TiAg2Cs2S4 [C222] was studied in r²SCAN, where its volume equals 28.3 Å³/atom. Experiment gives TiAg2Cs2S4 (P42/mcm) a volume of 27.35 Å³/atom (153 K, diffraction).